{"compound": "ordered ZnMo0.5W0.5S4", "space_group": "P2", "method": "rVV10", "ΔHf [eV atom⁻¹]": -0.52}
{"compound": "CoZn2MnSe4", "space_group": "P-42m", "method": "HSE03", "largest on-site spin moment [μ_B]": 4.414}
{"compound": "TaSi", "space_group": "Cmcm", "method": "WC", "remark": "doubtful: it includes the strain energy of another functional's geometry", "ΔHf [eV atom⁻¹]": -0.45}
{"compound": "Nb3Au", "space_group": "Pm-3n", "system": "+1% biaxial strain in the (110) plane", "method": "vdW-DF3-opt2", "average volume per atom [Å³/atom]": 17.7, "measured": "unstrained Nb3Au (Pm-3n): volume 17.56 Å³/atom (diffraction)"}
{"compound": "TiN", "space_group": "P63/mmc", "system": "started as P63/mmc", "method": "DFT-HSE06", "remark": "doubtful: it includes the strain energy of another functional's geometry", "relative energy (rocksalt phase = 0) [meV per atom]": 129.6}
{"compound": "ordered Al0.75Ga0.25N", "space_group": "P-43m", "method": "DFT-r2SCAN", "crystallographic density Dx [g/cm³]": 4.027, "average nearest-neighbour interatomic distance [angstrom]": 1.899, "lattice constant a [angstrom]": 4.401, "avg. distance from Ga to its 4 NNs [angstrom]": 1.951, "avg. distance from Al to its 4 NNs [angstrom]": 1.891}
{"compound": "PdAuNiCr", "space_group": "Pmmm", "method": "DFT (LDA)", "electronic density of states near the Fermi level (within about 0.4 eV) [states/eV per atom]": 1.020, "degree of spin polarisation around EF [%]": 76.09, "largest on-site spin moment [μ_B]": 3.088}
{"compound": "chalcopyrite AgInS2", "space_group": "I-42d", "system": "-1.5% biaxial strain in the (001) plane", "method": "B3PW91", "calculated Eg^dir [eV]": 1.769, "measured": "unstrained AgInS2 (chalcopyrite, I-42d): band gap 1.9 eV (direct, at unspecified low temperature, electroreflectance)"}
{"compound": "IrCe6O12", "space_group": "R-3", "method": "DFT-HSE06", "remark": "doubtful: it includes the strain energy of another functional's geometry", "ΔHf [eV atom⁻¹]": -3.28}
{"compound": "Mg5Cd2S7", "space_group": "R3m", "method": "DFT-r2SCAN", "lowest zone-center optical phonon frequency (negative if imaginary) [1/cm]": 27.56, "mean electronic dielectric constant ε∞": 4.186, "long-wavelength index of refraction (isotropic average)": 2.046, "birefringence n∥ − n⊥ relative to the optic axis": -0.012}
{"compound": "ordered Sr0.5Ca0.5BiO3", "space_group": "R3", "system": "-0.75% biaxial strain in the (10-10) plane", "method": "DFT-r2SCAN", "average volume per atom [Å³/atom]": 15.1}
{"compound": "AcCsSe2", "space_group": "P63/mmc", "system": "+1.6% biaxial strain in the (11-20) plane, other dimensions held", "method": "optB86b-vdW", "strain energy [meV per atom]": 4.142, "average of the two in-plane principal stresses (tension taken as positive) [GPa]": 1.094}
{"compound": "HfGeO4", "space_group": "Cmmm", "system": "+3% biaxial strain in the (001) plane", "method": "vdW-DF-cx", "strain energy [meV per atom]": 22.32, "average of the two in-plane principal stresses (tension taken as positive) [GPa]": 10.61}
{"compound": "TaSiP", "space_group": "P4/nmm", "method": "SG4", "average volume per atom [Å³/atom]": 14.8}
{"compound": "Ti3C2Si", "space_group": "P63/mmc", "method": "SevenNet-0 (machine-learned potential)", "ΔHf [eV atom⁻¹]": -0.91}
{"compound": "silver indium ditelluride", "space_group": "I-42d", "method": "MACE-MPA-0 (machine-learned potential)", "remark": "without LO-TO splitting", "top zone-centre optical mode [1/cm]": 153, "measured": "highest zone-centre phonon 168 cm⁻¹ (far-infrared reflectivity)"}
{"compound": "B3As2Sb", "space_group": "Imm2", "system": "+3% uniaxial strain along [010], other dimensions held", "method": "DD-r2SCANH", "calculated bandgap [eV]": 1.21}
{"compound": "MgZr2Au3", "space_group": "P4/mmm", "method": "vdW-DF-cx", "average volume per atom [Å³/atom]": 18.5}
{"compound": "V2W2CN3", "space_group": "Cmmm", "method": "DFT-PBEsol", "bulk elastic modulus [GPa]": 354}
{"compound": "VKBrCl5", "space_group": "Imm2", "method": "DFT-r2SCAN", "remark": "doubtful", "CBM effective mass [m0]": 1.88}
{"compound": "Ba2SnF6", "space_group": "Immm", "method": "DFT-r2SCAN", "CBM effective mass [m0]": 0.95}
{"compound": "Sc3As2S", "space_group": "Immm", "system": "-2% biaxial strain in the (100) plane", "method": "DFT-r2SCAN", "remark": "doubtful: the average over energy may be far from the value at the Fermi level itself, and can even change the other way", "electronic density of states near the Fermi level (within about 0.2 eV) [states/eV per atom]": 0.286}
{"compound": "copper(I) chromite", "space_group": "Cmcm", "system": "at 6 GPa", "method": "DD-r2SCANH", "largest on-site spin moment [μ_B]": 2.515, "measured": "CuCrO2 (R-3m): ordered moment 2.8 μB (for Cr, give or take 0.2, the largest moment of an elliptical helix, at 5 K, by neutron diffraction, on a single crystal)"}
{"compound": "Ni2TaP2", "space_group": "P-3m1", "method": "DFT-HSE06", "remark": "without LO-TO splitting", "top zone-centre optical mode [1/cm]": 410}
{"compound": "Pt8Mn", "space_group": "I4/mmm", "method": "MS-PBEl", "remark": "doubtful: it includes the strain energy of another functional's geometry", "ΔHf [eV atom⁻¹]": -0.22}
{"compound": "Hg5Cd2Te7", "space_group": "R3m", "method": "MACE-MPA-0 (machine-learned potential)", "lowest zone-center optical phonon frequency (negative if imaginary) [1/cm]": 13.71}
{"compound": "Be2Mg2Se3S", "space_group": "Cm", "method": "AK13", "remark": "doubtful", "hole conductivity effective mass (directional harmonic mean) [m0]": 0.762}
{"compound": "orthorhombic indium(II) sulfide", "space_group": "Pnnm", "method": "HSE06+D3(BJ)", "calculated bandgap [eV]": 1.90, "measured": "band gap 2.07 eV (orthorhombic, 4.2 K)"}
{"compound": "CdSrBaB2O6", "space_group": "Cm", "method": "DFT-r2SCAN", "εs": 12.1}
{"compound": "Rb2VF4", "space_group": "I4/mmm", "system": "+1% biaxial strain in the (001) plane", "method": "LC-ωPBE", "largest on-site spin moment [μ_B]": 2.442, "strain energy [meV per atom]": 1.157, "average of the two in-plane principal stresses (tension taken as positive) [GPa]": 1.029}
{"compound": "ordered Cd0.25Mg0.75O", "space_group": "Cmmm", "method": "DD-r2SCANH", "calculated Eg^dir [eV]": 5.516}
{"compound": "AuCuRb2C4", "space_group": "Pmmm", "system": "at 1 GPa", "method": "DFT-PBEsol", "remark": "without LO-TO splitting", "top zone-centre optical mode [1/cm]": 2010}